First-principles data

DFT-LDA predicts that an aluminum-for-silicon substitution (AlSi) (site 4 of 5) in ordered Ge0.5Si2.5N4 in Pm, #6 (10% Al substitution) has a theoretical widest gap near the Fermi level of 3.865 eV and a theoretical gap between filled and empty levels of 0.000 eV. GGA-PBEsol predicts that a neutral silicon-site vacancy (VSi) in β-Si3N4 (28 atoms per supercell) (remark: doubtful: the moment doesn't fit the electron count, so bands are partly filled on this k-mesh) has a theoretical widest gap near the Fermi level of 3.318 eV and a theoretical gap between filled and empty levels of 0.000 eV. Experiment gives undoped Si3N4 (amorphous) a band gap of 5.0 eV (298 K). PBE0 gives a rubidium-for-silver substitution (RbAg) in AgCrSe2 in R3m, #160 (1 in every 7 substituted) a theoretical widest gap near the Fermi level of 1.484 eV, a theoretical gap between filled and empty levels of 1.484 eV, a net spin moment of the cell of 21 μB and a largest spin moment on one atom of 3.291 μB. Measurements on undoped AgCrSe2 (ordered layered phase, R3m) find a band gap of 0.5 eV (single crystal, optical conductivity from reflectivity). HSE06 hybrid DFT predicts that the neutral oxygen self-interstitial (O_i) in Ba2PbTiO6 in Cm, #8 (30 atoms per supercell) (remark: doubtful) has a theoretical widest gap near the Fermi level of 1.459 eV. HSEsol predicts that a neutral selenium-site vacancy (VSe) (site 3 of 3) in MoWSSe3 in P3m1, #156 (24 atoms per supercell) (remark: doubtful: the step to a band edge, which was taken from another method's bands, may not hold here) has a theoretical widest gap near the Fermi level of 1.082 eV and a theoretical gap between filled and empty levels of 1.082 eV. DFT-LDA predicts that a bromine-for-tellurium substitution (BrTe) (site 2 of 7) in GeBi2Sb2Te7 in P3m1, #156 (1 in every 21 substituted) has a theoretical widest gap near the Fermi level of 0.224 eV and a theoretical gap between filled and empty levels of 0.000 eV. GGA-PBEsol gives a neutral Ge vacancy (site 1 of 2) in Ge2SiN4 in Cc (28-atom cell) a theoretical widest gap near the Fermi level of 1.921 eV and a theoretical gap between filled and empty levels of 0.000 eV. LAK predicts that a magnesium-for-scandium substitution (MgSc) (site 4 of 4) in Y2Sc5InN8 in C222, #21 (1 in every 10 substituted) has a theoretical widest gap near the Fermi level of 1.259 eV and a theoretical gap between filled and empty levels of 0.000 eV. DFT-LDA gives an iodine-for-tellurium substitution (ITe) (site 3 of 3) in tsumoite (BiTe) (1 in every 18 substituted) a theoretical widest gap near the Fermi level of 0.243 eV and a theoretical gap between filled and empty levels of 0.000 eV. HSE06 hybrid DFT gives a two-dimensional crystal of HfSe2 a theoretical widest gap near the Fermi level of 1.187 eV and a theoretical gap between filled and empty levels of 1.187 eV. PBE0 gives a neutral oxygen-site vacancy (VO) (site 1 of 5) in MgLa2GeO6 in Pmm2, #25 (30 atoms per supercell) a theoretical widest gap near the Fermi level of 4.870 eV and a theoretical gap between filled and empty levels of 4.870 eV. GGA-PBE gives a neutral Ga-on-In antisite (site 3 of 4) in In4GaP5 in Cm (30-atom cell) a theoretical widest gap near the Fermi level of 0.367 eV and a theoretical gap between filled and empty levels of 0.367 eV. Experiment gives undoped Ga0.2In0.8P (alloy, F-43m) a band gap of 1.54 eV (single crystal, 300 K, direct, absorption). HSE06@PBE predicts that ordered GaP0.4As0.6 in Cm, #8 has a theoretical widest gap near the Fermi level of 1.748 eV and a theoretical gap between filled and empty levels of 1.748 eV. When GaP0.4As0.6 (alloy, F-43m) is measured, the band gap is 1.91 eV (300 K). GGA-PBEsol predicts that Se substituting for As in CuAu-ordered GaAlAs2 in P-4m2 (1 in 16) has a theoretical widest gap near the Fermi level of 0.830 eV and a theoretical gap between filled and empty levels of 0.000 eV. BLYP predicts that a neutral Br vacancy in CsLuAsBr in P-6m2 (32-atom cell) (remark: doubtful: the moment doesn't fit the electron count, so bands are partly filled on this k-mesh) has a theoretical widest gap near the Fermi level of 0.508 eV and a theoretical gap between filled and empty levels of 0.000 eV. HSE06 hybrid DFT predicts that a carbon-for-germanium substitution (CGe) (site 3 of 6) in ordered Si0.5Ge0.5 in P3m1, #156 (1 in every 18 substituted) has a theoretical widest gap near the Fermi level of 0.500 eV and a theoretical gap between filled and empty levels of 0.500 eV. In experiments on Si0.5Ge0.5 (alloy, amorphous), the optical gap is 1.45 eV (film, hydrogenated a-Si,Ge:H, about 50 at.% Ge, glow discharge, Tauc plot).